DFT results

ordered WS₀.₅Se₁.₅ [P3m1, no. 156] | r2SCAN+rVV10 | calculated band gap: 0.90 eV
MgMnSi₂O₆ [C2/c, no. 15] | PBE+U | lattice constant a: 10.32 Å | lattice constant b: 9.124 Å | lattice constant c: 5.451 Å | β of the conventional cell: 112.6 °
Al3V2As3 [R32], spins ferromagnetic | PBEsol | magnetic moment: 0.28 μB/atom
Cu [Fm-3m] | RPBE | bulk modulus: 121 GPa [experiment: bulk modulus = 140 GPa (293 K, soft)]
Cu₂AgSn₂ [P3m1, no. 156] | PBE | volume: 19.5 Å³/atom
HfSi [Cmmm, no. 65], relaxed from orthorhombic Amm2 | PET-MAD-S 1.6 (machine-learned potential) | energy relative to the Cmmm structure: 0.39 meV/atom
ordered InGa₀.₅Al₀.₅O₃ [P-6m2, no. 187] | rSCAN | calculated smallest direct gap: 2.748 eV
ScGaAl₂O₆ [R3, no. 146] | MACE-MPA-0+D3(BJ) (machine-learned potential) | volume: 9.5 Å³/atom
Ni₂Al₅ [R-3m, no. 166], (0001) plane strained biaxially by +1.6% | PBEsol | volume: 14.2 Å³/atom
Zn2SbI [P3m1] | PBE+D3(BJ) (remark: doubtful) | shear modulus (Hill average): 5.50 GPa | Young's modulus (Hill average): 15.52 GPa | elastic constant C11: 51.75 GPa | elastic constant C12: 46.01 GPa | elastic constant C13: 9.32 GPa | elastic constant C33: 44.89 GPa
BaMg₂P₂ [P-3m1, no. 164], +2.4% equibiaxial strain in (10-10), other strain components zero | SCAN | calculated band gap: 1.37 eV
Mn2Ta2O7 [Fd-3m], spins ferromagnetic | PBEsol+U | volume: 12.2 Å³/atom
AlBN2 [P3m1], -2.4% biaxial strain in the (0001) plane | GW (G0W0@PBE) | calculated smallest direct gap: 6.469 eV
LuScO3 [P3m1] | PBEsol | volume: 11.7 Å³/atom
AgCuCoSn [F-43m, no. 216] | LDA | density of states within about 0.2 eV of the Fermi level: 0.714 states/eV per atom | mean Fermi velocity: 4.567 10⁵ m/s | spin polarisation near the Fermi level: -21.43 % | largest spin moment on one atom: 0.398 μB
K₄NiPdAs₄ [C2/m, no. 12] | PBEsol | formation energy: -0.45 eV/atom
Pb₆SSe₂Te₃ [C2/m, no. 12], +3.6% equibiaxial strain in (001), other strain components zero | PBEsol | calculated smallest direct gap: 0.583 eV
KLaTi₂O₆ [P4/mmm, no. 123], (001) plane strained biaxially by -2.4% | PBE (remark: doubtful) | electron effective mass: 0.61 m_e
Li3TaNb2O9 [Cm] | PBEsol | hole mass (harmonic mean over directions): 1.629 m_e
AlInN2 [R3m], +2% biaxial strain in the (0001) plane | PBEsol | energy relative to the unstrained cell: 10.24 meV/atom | mean in-plane stress, positive in tension: 6.282 GPa
HfNi12Al3 [P4/mmm] | PBE | largest spin moment on one atom: 0.280 μB
FeNiO₂ [C2/m, no. 12], (100) plane strained biaxially by +1% | revPBE | volume: 10.0 Å³/atom
ordered Ga₁.₅Al₀.₅NP [Cm, no. 8] | WC | density of states within about 0.2 eV of the Fermi level: 0.087 states/eV per atom
ZnGeN₂ [R3m, no. 160], external pressure of 12 GPa | PBE+D3(BJ) | calculated band gap: 0.00 eV [experiment: ZnGeN2 (Pna21) at ambient pressure: band gap = 3.2 eV (powder, diffuse reflectance at room temperature)]